| formula | space group | case | method | remark | result | experiment |
|---|---|---|---|---|---|---|
| Zr2VMo2 | #166 | - | DFT-PBEsol | - | atomic volume 16.9 Å³/atom | - |
| Cu5Au | #12 | - | rev-vdW-DF2 | doubtful: it includes the strain energy of another functional's geometry | heat of formation 0.00 eV atom⁻¹ | - |
| xenotime YPO4 | I41/amd | - | DFT-r2SCAN | - | elastic stiffness coefficient c44 78.28 GPa; isotropic Poisson ratio (VRH) 0.306; longitudinal wave velocity of the polycrystalline aggregate 7.501 km s⁻¹; S-wave velocity of the polycrystalline material 3.967 km s⁻¹; elastic Debye temperature θ_D 577.7 K | - |
| Ge3Se | #63 | - | DFT-PBEsol | - | heat of formation 0.14 eV atom⁻¹ | - |
| CaBi2S4 | R-3m | - | rVV10 | - | calculated E_gap 1.01 eV | - |
| CoNi3In4 | #229 | - | DFT-HSE06 | - | calculated E_gap 0.00 eV | - |
| LuSi | Cmcm | on the lattice of HfSi | DFT-PBEsol | doubtful | Fermi-surface average of v_F 4.100 10⁵ m/s | - |
| SrLaAu2P2 | #164 | - | DFT-r2SCAN | - | wavenumber of the lowest-lying optical phonon at the Brillouin zone centre (negative if imaginary) 65.41 1/cm | - |
| kesterite CuAgZnSnS4 | - | - | DFT-PBEsol | - | wavenumber of the lowest-lying optical phonon at the Brillouin zone centre (negative if imaginary) 53.70 1/cm | - |
| Sr4AgAs | #10 | - | SOGGA | doubtful: it includes the strain energy of another functional's geometry | heat of formation -0.39 eV atom⁻¹ | - |
| CoIn4 | I4/mmm | - | DFT-HSE06 | doubtful: a missing or small moment may come from starting with too little spin, or none | density of states within about 0.4 eV of the Fermi energy 0.595 states/eV per atom; highest Γ-point phonon frequency of the simulation cell 199.4 1/cm | - |
| La2Hf2O7 (lanthanum hafnate) | #12 | - | AM05 | - | heat of formation -3.49 eV atom⁻¹ | - |
| In7PAs6 | R3m | at 4 GPa | DFT-r2SCAN | - | a 4.215 Å; unit-cell edge length c 72.27 Å; density ρ 5.752 g/cm3; avg. NN distance r_NN 2.574 Å; minimum distance from As to its nearest neighbors 2.586 Å; maximum first-shell As–neighbour separation r_max 2.595 Å | - |
| LiZnH3 | #167 | - | MACE-MPA-0 (machine-learned potential) | - | atomic volume 9.7 Å³/atom | - |
| CrIrTe | #63 | - | optB88-vdW | - | atomic volume 20.6 Å³/atom | - |
| RbTlPdF3Br | #6 | (001) in-plane biaxial strain of +2% | DFT-r2SCAN | - | direction-averaged optical dielectric constant 3.142; n_∞ (orientational average) 1.772 | - |
| MgZnO2 | R-3m | - | DD-RSH-CAM | - | calculated E_gap 6.23 eV | MgZnO2 (alloy, P63mc): band gap = 4.5 eV (film) |
| NaCl2 | #139 | - | DFT-PBEsol | - | atomic volume 26.3 Å³/atom | - |
| CaNbNO2 | P4mm | - | DFT-PBEsol | - | static dielectric constant κ 23.2 | - |
| Re9C2N | #189 | - | DFT-r2SCAN | - | density ρ 19.29 g/cm3; avg. NN distance r_NN 2.286 Å; a 4.899 Å; unit-cell edge length c 7.101 Å; average nearest-neighbor distance around N (CN = 6) 2.151 Å; average nearest-neighbor distance around C (CN = 6) 2.146 Å | - |
| MgZn6Se5Te2 | #160 | - | DFT-PBEsol | - | heat of formation -0.62 eV atom⁻¹ | - |
| Hf2SnS4TeSe | Cm | +2.25% shear strain between [100] and [010] | BEEF-vdW | - | density of states within about 0.2 eV of the Fermi energy 0.225 states/eV per atom; τ 0.173 GPa | - |
| InAlO3 | #148 | - | r²SCAN+D3(BJ)-ATM | - | heat of formation -2.56 eV atom⁻¹ | - |
| ordered Cd0.75Zn0.25S | #25 | - | DD-r²SCANH+SOC | - | calculated E_gap 2.77 eV | - |